First-principles data

barium titanium oxide BaTiO₃ (space group Pm, monoclinic), +1% biaxial strain in the (001) plane / CHGNet 0.3.0 (machine-learned potential) / volume per atom 13.5 Å³ per atom [experiment: unstrained BaTiO3 (R3m): volume 12.84 Å³/atom (diffraction)]
Al₃AsP₂ (space group Cc, monoclinic) / PET-OMat-S (machine-learned potential) / formation energy from the elements -0.58 eV per atom
sodium lithium magnesium fluoride NaLiMg₂F₆ (space group Amm2, orthorhombic), +2% biaxial strain in the (100) plane / DFT-PBEsol / volume per atom 10.8 Å³ per atom
w-BN / DFT-PBEsol / Hill shear modulus 389.6 GPa / polycrystalline Young's modulus (Hill) 875.0 GPa / second-order elastic constant C11 951.1 GPa / second-order elastic constant C12 139.9 GPa / second-order elastic constant C13 62.22 GPa [experiment: BN (cubic, F-43m): shear modulus 405 GPa (polycrystal, 298 K); BN (hexagonal, P63/mmc): Young's modulus 85.91 GPa (ceramic, 296 K, hot-pressed, anisotropic, parallel direction)]
yttrium zinc gallium oxide YZnGaO₄ (space group R3m, rhombohedral), +0.8% biaxial strain in the (10-10) plane / DFT-PBE / volume per atom 12.9 Å³ per atom
lanthanum scandium oxide LaScO₃ (space group P3m1, trigonal) / DFT-PBEsol (remark: without LO-TO splitting) / highest-frequency Γ mode without LO–TO splitting 576 cm-1
Cd₃SSe₃Zn (space group Pm, monoclinic) / PBE0@PBE / calculated band-gap energy 2.24 eV
LiPSe₄Zn (space group I-4, tetragonal), on the lattice of LiZnPS4 / DFT-HSE06 / calculated band-gap energy 2.14 eV
Sr3HfMoO7 (space group I4mm) / DFT-PBE / mass per unit volume 6.258 g/cc / average nearest-neighbor distance ⟨d_NN⟩ 2.173 angstrom / unit-cell parameter a 4.052 angstrom / length of lattice vector c 20.99 angstrom / avg. NN distance at the Hf site (6 neighbors) 2.050 angstrom
As₃Ca₆P (space group R-3m, rhombohedral) / DFT (LDA) / hole conductivity effective mass (directional harmonic mean) 0.622 m0
Pt-Au-In compound PtAuIn₄ (space group R-3m, rhombohedral), +2.25% biaxial strain in the (0001) plane, other dimensions held / DFT-PBE / density of states within about 0.2 eV of the Fermi energy 0.371 states/eV per atom / energy relative to the unstrained structure 10.73 meV atom⁻¹ / mean in-plane stress (negative in compression) 2.950 GPa
titanium vanadium molybdenum nitride TiV₂MoN₄ (space group P-3m1, trigonal), P-3m1 order with 18% unlike pairs / TPSS / density of states within about 0.4 eV of the Fermi energy 0.323 states/eV per atom
GeSi₃Ti₂ (space group Amm2, orthorhombic) / DFT-PBEsol / mass per unit volume 4.859 g/cc / average nearest-neighbor distance ⟨d_NN⟩ 2.639 angstrom / unit-cell parameter a 4.533 angstrom / unit cell dimension b 4.553 angstrom / length of lattice vector c 8.367 angstrom / avg. NN distance at the Ti site (10 neighbors) 2.696 angstrom
Ge₂InSbSe₅ (space group P3m1, trigonal) / DFT (LDA) (remark: doubtful) / CBM effective mass 0.32 m0
palladium telluride PdTe₂ (space group Pa-3, cubic) / rev-vdW-DF2 / formation energy from the elements -0.30 eV per atom [experiment: PdTe2 (P-3m1): formation enthalpy -75.75 kJ/mol (298.15 K, solution calorimetry)]
aluminum nitride AlN, -0.5% uniaxial strain along [1-100] / DFT (LDA) / calculated min. direct gap 4.236 eV [experiment: unstrained AlN (hexagonal, P63mc): band gap 6.3 eV]
Ta-Al compound TaAl (space group P4/mmm, tetragonal), +1% uniaxial strain along [001] / PET-OMat-S (machine-learned potential) / volume per atom 16.9 Å³ per atom
tantalum silicide TaSi (space group P6₃/mmc, hexagonal), at 3 GPa / DFT (LDA) / density of states within about 0.2 eV of the Fermi energy 0.802 states/eV per atom
strontium hafnium tin oxide Sr₃Hf₂SnO₉ (space group P4/mmm, tetragonal), at 2.5 GPa / DFT-r2SCAN / CBM effective mass 0.44 m0
rutile HfO₂, +3% uniaxial strain along [110] / HSE06@PBE / calculated band-gap energy 5.71 eV [experiment: unstrained HfO2 (phase not stated): band gap 5.68 eV]
S₇SeSn₃Ti (space group P3m1, trigonal), -1.5% uniaxial strain along [11-20] / rev-vdW-DF2 / energy relative to the unstrained structure 1.791 meV atom⁻¹ / uniaxial stress σ (positive in tension) -1.745 GPa
lithium tantalum oxide Li₃TaO₄ (space group Pmn2₁, orthorhombic), +0.5% uniaxial strain along [001] / DFT-r2SCAN (remark: doubtful) / hole conductivity effective mass (directional harmonic mean) 3.470 m0
cadmium scandium sulfide CdSc₂S₄ (space group I-4, tetragonal) / PET-MAD-S 1.6 (machine-learned potential) (remark: without LO-TO splitting) / highest-frequency Γ mode without LO–TO splitting 348 cm-1
rock salt NZr (space group Fm-3m, cubic), at 4 GPa / DFT-PBE / density of states within about 0.2 eV of the Fermi energy 0.323 states/eV per atom / avg. Fermi velocity v_F 10.42 10⁵ m/s
CO₆Si₂ (space group C2, monoclinic) / DFT-PBEsol / bulk modulus 82 GPa
lanthanum manganese germanide La₂Mn₃Ge₅ (space group Ibam, orthorhombic) / DFT-PBE / maximum local spin moment 2.920 μB
Cd3SeTe2 (space group Imm2), +1.5% biaxial strain in the (010) plane / HSE06@PBE / calculated band-gap energy 1.14 eV
anatase O₂Ti (space group I4₁/amd, tetragonal), -0.75% uniaxial strain along [001] / DFT-r2SCAN / volume per atom 11.4 Å³ per atom [experiment: unstrained O2Ti (I41/amd): volume 11.17 Å³/atom (diffraction)]
Mg2AsH (space group P4/mmm) / DFT-PBEsol / formation energy from the elements -0.40 eV per atom
potassium sulfide K₂S (space group Fm-3m, cubic) / DFT (LDA) / volume per atom 31.1 Å³ per atom [experiment: volume 33.65 Å³/atom (diffraction)]
N₁₁Sc₃Si₆ (space group P4bm, tetragonal), on the lattice of Y3Si6N11 / DFT-PBEsol / average nearest-neighbor distance ⟨d_NN⟩ 1.796 angstrom / average first-shell bond length around the Sc site 2.368 angstrom
MoS₂Te₂W (space group P-6m2, hexagonal) / PBE+D3(BJ) / volume per atom 20.5 Å³ per atom